First-principles data

formula & symmetry & method & volume per atom [A^3/atom] & lab value \\
\hline
AlLi$_{2}$Pt & F-43m & optB88-vdW & 13.9 & volume 13.47 Å³/atom (diffraction) \\